First-principles data

| compound | symmetry | system | method | remark | result | observed |
|---|---|---|---|---|---|---|
| LaRh2Ga2 | #129 | - | MS-B86bl | - | average DOS within approximately ±0.2 eV of the Fermi level 0.499 states/eV per atom | - |
| CdZrF6 | P-31c | - | r2SCAN | doubtful | direction-averaged hole mass mh (harmonic mean) 2.988 m_e | - |
| Na2LiVH6 | #225 | - | PBEsol | - | D_calc 1.813 g cm⁻³; average distance from each atom to its closest neighbor 1.952 angstrom; lattice parameter along the a axis 7.384 angstrom; mean distance between the vanadium site and the 6 closest atoms 1.768 angstrom | - |
| Cs2Te3 | Cmc21 | - | PBEsol | doubtful | direction-averaged hole mass mh (harmonic mean) 0.556 m_e | - |
| Sc3Pd2Sn4 | #174 | - | PET-OMAD-S (machine-learned potential) | - | softest optical mode frequency at q = 0 (negative if unstable) 59.92 cm^-1 | - |
| PdNi2Si2 | I4/mmm | - | r2SCAN | - | atomic volume 13 Å3/atom | - |
| Hf2SnSSe5 | #156 | - | rev-vdW-DF2 | - | E_form -1.1 eV atom⁻¹ | - |
| Fe2PdMn6 | #12 | (001) in-plane biaxial strain of +1.6% | MACE-MPA-0 (machine-learned potential) | not the ground state | E_strain 3.560 meV/atom; mean in-plane stress σ∥ (positive = tensile) 2.733 GPa | - |
| C30H16N9 | #2 | at 1 gigapascals | LDA | - | highest spin magnetic moment among all atomic sites 0.000 Bohr magnetons | - |
| Hf2Ir2Zn | #127 | in the unit cell of Hf2Co2Zn | r2SCAN | - | average DOS within approximately ±0.2 eV of the Fermi level 0.586 states/eV per atom | - |
| Ba2GaNbO6 | #123 | -2.4% uniaxial deformation along [100] | GW (G₀W₀@PBEsol) | - | theoretical min. direct gap 2.813 eV | - |
| Ca2AuC | Cmcm | - | PET-MAD-S 1.6 (machine-learned potential) | - | atomic volume 21 Å3/atom | - |
| LaNiAl | #12 | - | PBEsol | - | atomic volume 20 Å3/atom | - |
| Mg8SeTe7 | #25 | +4.5% uniaxial deformation along [010] | r2SCAN | - | electron effective mass 0.23 m_e | - |
| La2Ni3MnSn4 | P-4m2 | - | PBEsol | not the ground state | average DOS within approximately ±0.2 eV of the Fermi level 0.656 states/eV per atom; spin polarization ratio near the Fermi energy -1.23 %; highest spin magnetic moment among all atomic sites 3.358 Bohr magnetons | - |
| Ba2LaTaO6 | #12 | - | MACE-MPA-0+D3(BJ) (machine-learned potential) | - | E_form -3.3 eV atom⁻¹ | - |
| CuAl3P2Te2 | P-4m2 | - | PBEsol+U+SOC | - | bulk modulus K 70 GPa | - |
| LaTiFe2Ge2 | P-3m1 | - | SevenNet-l3i5 (machine-learned potential) | - | stiffness matrix element C44 38.63 GPa; Poisson's ratio νH in the Hill approximation 0.332; longitudinal sound speed in the polycrystalline material 4.605 km/s; aggregate shear-wave velocity VS 2.308 km/s; elastic Debye temperature θD 297.6 K | - |
| Ti3Co2NiSi3 | #38 | - | r2SCAN | - | reflectance R at λ = 589 nm 54.73 %; refractive index at 589 nm 3.667; imaginary part of the refractive index at 589 nm 3.259; refractive index at 193 nm 2.123; imaginary part of the refractive index at 193 nm 1.933 | - |
| dry ice (CO2) | - | at 1 gigapascals | HSE06+D3 | - | theoretical min. direct gap 8.693 eV | - |
| Pb5SnS6 | P2/m | - | PBEsol | - | atomic volume 25 Å3/atom | - |
| Ti2MoS6 | - | nanosheet | PBEsol | - | vacuum work function 6.0 eV | - |
| Y4Si2SeS | #160 | - | vdW-DF-C09 | - | average DOS within approximately ±0.4 eV of the Fermi level 0.442 states/eV per atom | - |
| SnGe3S4 | Pmmm | at 0.5 GPa | r2SCAN+rVV10 | - | theoretical band-gap energy 0.0 eV | Ge0.75Sn0.25S (Pnma): band gap = 1.4 eV (nanostructure, diffuse reflectance) |
| SbAlO3 | #8 | - | PBEsol | - | electron effective mass 0.39 m_e | - |
| C4H6S4 | P21/c | - | SevenNet-0 (machine-learned potential) | doubtful: it includes the strain energy of another functional's geometry | E_form 0.0 eV atom⁻¹ | - |
| In5AlN4P2 | #156 | - | PBEsol | - | average DOS within approximately ±0.4 eV of the Fermi level 0.103 states/eV per atom | - |
| Nb2Cu5Al | Pmmm | - | PBEsol | - | theoretical band-gap energy 0.0 eV | - |
| Hf5ZrN2 | #5 | - | PBEsol | - | average DOS within approximately ±0.2 eV of the Fermi level 0.707 states/eV per atom | - |
| CoNi2Al3 | P4/mmm | - | r2SCAN+SOC | - | average DOS within approximately ±0.2 eV of the Fermi level 0.440 states/eV per atom | - |
| Hf2SnS2Se4 | #156 | at 1 gigapascals | LDA | doubtful: the gap is so narrow that the bands may be inverted | electron effective mass 0.40 m_e | - |
| GeSSe | P63mc | - | SCAN+rVV10 | - | E_form -0.2 eV atom⁻¹ | - |